Calculated properties

Crystal	Symmetry	Functional	Mean atomic volume [Å³ per atom]	measured
Ag2 Cs2 Pt1 Te3	P2_1/m, no. 11	r2SCAN	33.1	-
In2 S1 Se1	P3m1, no. 156	rev-vdW-DF2	32.7	-
O3 Sn2	Pca2_1, no. 29	r2SCAN+rVV10	14.8	-
Cs1 Hf8 N10	R3m, no. 160	r2SCAN+rVV10	14.4	-
Nb1 O3 Rb1	P-1, no. 2	r2SCAN	16.9	volume 17.27 Å³/atom (diffraction)
Cu1 Nb1 O3	C2/m, no. 12	r2SCAN+U	14.5	volume 13.54 Å³/atom (diffraction)
Ca1 Hf3 O7	Cmcm, no. 63	HSE06	12.4	-
TiNi	I41/amd	r2SCAN	13.8	TiNi (P21/m): volume 13.69 Å³/atom (diffraction)